DFT results

trigonal CSi3 [P3m1, No. 156], at 1.5 GPa by DFT (PBEsol) => V/N 15.2 Å³ per atom
fluorite-type LuH2 [Fm-3m, No. 225], +1.5% biaxial strain in the (110) plane by r2SCAN meta-GGA => V/N 10.6 Å³ per atom; vs lab value: unstrained LuH2 (Fm-3m): volume = 10.62 Å³/atom (diffraction)
rock-salt GeSe [Fm-3m], at 1 GPa by r2SCAN meta-GGA => V/N 21.8 Å³ per atom; vs lab value: GeSe (Pnma) at ambient pressure: volume = 22.91 Å³/atom (diffraction)
rhombohedral InAl4P2As3 [R3m, No. 160] by DFT (PBEsol) => V/N 22.9 Å³ per atom